{"compound": "LaCu2GeSi", "space_group": "I4mm", "method": "PBEsol", "remark": "without LO-TO splitting", "ω_max(Γ) [cm-1]": 324}
{"compound": "Fr3Cs3H2Cl4", "space_group": "No. 12", "method": "r2SCAN", "remark": "without LO-TO splitting", "ω_max(Γ) [cm-1]": 558}
{"compound": "MoPt3Al2", "space_group": "P4/mmm", "system": "on the lattice of MoRh3Al2", "method": "PET-OMat-S (machine-learned potential)", "remark": "without LO-TO splitting", "ω_max(Γ) [cm-1]": 363}
{"compound": "Ag2HgI4", "space_group": "No. 111", "method": "PBEsol", "remark": "without LO-TO splitting", "ω_max(Γ) [cm-1]": 125}
{"compound": "LaAuGa6", "space_group": "P4/mmm", "system": "at 15 GPa", "method": "HSE12s", "remark": "without LO-TO splitting", "ω_max(Γ) [cm-1]": 312}
{"compound": "PbTiF6", "space_group": "No. 225", "system": "+3% uniaxial strain along [001], other dimensions held", "method": "PBEsol", "remark": "without LO-TO splitting", "ω_max(Γ) [cm-1]": 607}
{"compound": "BaBiSbO6", "space_group": "No. 149", "method": "PBEsol", "remark": "without LO-TO splitting", "ω_max(Γ) [cm-1]": 614}
{"compound": "KLuO2", "space_group": "No. 194", "method": "PBEsol", "remark": "without LO-TO splitting", "ω_max(Γ) [cm-1]": 499}
{"compound": "Na2CsNbO4", "space_group": "I-42m", "system": "-3% biaxial strain in the (001) plane, other dimensions held", "method": "BLYP+D3(BJ)", "remark": "without LO-TO splitting", "ω_max(Γ) [cm-1]": 805}
{"compound": "Li2Ga", "space_group": "No. 63", "system": "+2% uniaxial strain along [010], other dimensions held", "method": "HSE06", "remark": "without LO-TO splitting", "ω_max(Γ) [cm-1]": 404}
{"compound": "ZrAuAg4", "space_group": "No. 191", "system": "on the lattice of ZrAuZn4", "method": "SevenNet-l3i5 (machine-learned potential)", "remark": "without LO-TO splitting", "ω_max(Γ) [cm-1]": 295}
{"compound": "Ca3Pb6BiSb2", "space_group": "C2/m", "method": "PET-OMat-S (machine-learned potential)", "remark": "without LO-TO splitting", "ω_max(Γ) [cm-1]": 141}
{"compound": "Cu2GaAlTe4", "space_group": "No. 121", "method": "r2SCAN", "remark": "without LO-TO splitting", "ω_max(Γ) [cm-1]": 321}
{"compound": "Na2SrSnCl6", "space_group": "No. 146", "method": "HSE06", "remark": "without LO-TO splitting", "ω_max(Γ) [cm-1]": 220}
{"compound": "Nb2Pd3", "space_group": "No. 71", "method": "PBEsol", "remark": "without LO-TO splitting", "ω_max(Γ) [cm-1]": 213}
{"compound": "ordered Ge0.25Si0.75", "space_group": "No. 59", "method": "PET-OMAD-S (machine-learned potential)", "remark": "without LO-TO splitting", "ω_max(Γ) [cm-1]": 492, "observed": "Ge0.25Si0.75 (diamond-type random alloy, Fd-3m): highest zone-centre phonon = 502 cm⁻¹ (film, 300 K, Raman scattering)"}
{"compound": "Sn7SSe5Te", "space_group": "No. 160", "method": "PBEsol", "remark": "without LO-TO splitting", "ω_max(Γ) [cm-1]": 200}
{"compound": "BaSe3", "space_group": "Pc", "method": "r2SCAN", "remark": "doubtful: it relaxed to a cell whose proportions differ from the given one's by over 8%; without LO-TO splitting", "ω_max(Γ) [cm-1]": 258}
{"compound": "cubic antiperovskite Ca3GeO", "system": "+1.5% uniaxial strain along [001], other dimensions held", "method": "HSE06", "remark": "without LO-TO splitting", "ω_max(Γ) [cm-1]": 334}
{"compound": "Ti2MoGe2", "space_group": "No. 12", "method": "PBEsol", "remark": "without LO-TO splitting", "ω_max(Γ) [cm-1]": 299}
{"compound": "Ti4Si2CN", "space_group": "No. 164", "method": "r2SCAN", "remark": "without LO-TO splitting", "ω_max(Γ) [cm-1]": 647}
{"compound": "In2Si2O7", "space_group": "No. 12", "system": "-1% uniaxial strain along [001]", "method": "HSE06", "remark": "without LO-TO splitting", "ω_max(Γ) [cm-1]": 1161, "observed": "unstrained In2Si2O7 (C2/m): highest zone-centre phonon = 1175 cm⁻¹ (infrared spectroscopy)"}
{"compound": "2H-WSe2", "space_group": "P63/mmc", "system": "+2.25% biaxial strain in the (0001) plane, other dimensions held", "method": "rev-vdW-DF2", "remark": "without LO-TO splitting", "ω_max(Γ) [cm-1]": 294, "observed": "unstrained WSe2 (P63/mmc): highest zone-centre phonon = 310 cm⁻¹ (resonant Raman scattering)"}
{"compound": "GaAsSiO", "space_group": "No. 129", "system": "on the lattice of CrAsSiO", "method": "CHGNet 0.3.0 (machine-learned potential)", "remark": "doubtful: it relaxed to a cell whose proportions differ from the given one's by over 8%; without LO-TO splitting", "ω_max(Γ) [cm-1]": 282}